When zinc-blende CdS (F-43m) is calculated with AM05, the calculated minimum direct energy gap is 1.11 eV. Measurements on it find a band gap of 2.4 eV (zincblende, 300 K, direct).

We ran r2SCAN+D4 on cubic RbBH4 (F-43m) and found that its cell volume per atom is 13.7 Å³ per atom.

When CsYCdSe3 (Cmcm) is calculated with vdW-DF3-opt2, the cell volume per atom is 30.8 Å³ per atom. In the lab, it shows a volume of 30.91 Å³/atom (153 K, diffraction).

We ran HSE on Cs2SO4 (Pnma) (remark: the highest polar mode's) and found that its zone-centre transverse optical phonon frequency is 1156 cm⁻¹.

When Cs2CdGe3S8 (P212121) is calculated with r²SCAN, the energy required to separate the solid into free neutral atoms is 3.51 eV atom⁻¹.

We ran LDA on orthorhombic B2 Cs1 Nb1 O6 (Pmn21) and found that its cell length a is 7.502 Å, its cell parameter along the b axis is 3.906 Å and its cell parameter along the c axis is 9.605 Å. When B2 Cs1 Nb1 O6 (Pmn21) is measured, a = 7.527, b = 3.988, c = 9.717 Å (diffraction, on the paper's own axes).

We ran r²SCAN on tetragonal yttrium iron boride (Y2Fe14B) (P42/mnm) and found that its ΔHf is -0.09 eV atom⁻¹.

We ran r2SCANh on C-type Gd2O3 and found that its spin moment per Gd atom is 6.88 Bohr magnetons.

We ran vdW-DF2 on AgCd2GaS4 (Pmn21) and found that its cell length a is 8.468 Å, its cell parameter along the b axis is 7.161 Å and its cell parameter along the c axis is 6.876 Å. Experiment gives it a = 8.139, b = 6.939, c = 6.601 Å (293 K, diffraction, on the paper's own axes).

When monoclinic B3 K1 O5 (P21/c) is calculated with PBE+D3, the ΔHf is -2.44 eV atom⁻¹. In the lab, K2B6O10 (phase not stated) shows a formation enthalpy of -1107.4 kcal/mol (polycrystal, 298 K, solution calorimetry).

When chalcopyrite CuGaS2 (on the r2SCAN structure) is calculated with CAM-B3LYP, the calculated bandgap energy is 4.89 eV. Measurements on it find a band gap of 2.4 eV (chalcopyrite, 300 K).

We ran MS2 on lakargiite (CaZrO3) and found that its C33 is 264 GPa, its C44 is 83.0 GPa and its C66 is 94.6 GPa.

We ran PBE+D3 on perovskite KNiF3 (Pm-3m) and found that its polycrystalline shear modulus G is 40.7 GPa, its polycrystalline Young's modulus E is 104 GPa, its aggregate Poisson's ratio is 0.281, its C11 is 150 GPa, its C12 is 44.3 GPa and its C13 is 44.3 GPa. When KNiF3 (Pm-3m) is measured, the shear modulus is 45.6 GPa (cubic perovskite, 298 K, Hill average of measured single-crystal elastic constants, ultrasonic pulse) and the Poisson's ratio is 0.273 (cubic perovskite, 298 K, Hill average of measured single-crystal elastic constants, ultrasonic pulse).

When HgCr2S4 (Fd-3m) (on the r2SCAN structure) is calculated with r2SCAN with independent particles and HSE06's gap, where absorption reaches 1 per μm (remark: by direct transitions alone, 0.23 eV above the indirect gap), the calculated optical band gap energy is 1.24 eV. As measured, it has an optical gap of 1.4 eV (spinel, 298 K).

When rhombohedral LaAlO3 (R-3c) is calculated with r2SCAN+rVV10, the C33 is 417 GPa, the C44 is 126 GPa and the C66 is 110 GPa. Measurements on it find a C33 of 411 GPa (Brillouin scattering and ultrasound), a C44 of 121 GPa (Brillouin scattering and ultrasound) and a C66 of 93 GPa (Brillouin scattering and ultrasound).

When rock-salt EuO is calculated with RPBE, the cell volume per atom is 16.9 Å³ per atom. Experimentally, it has a volume of 17.01 Å³/atom (diffraction).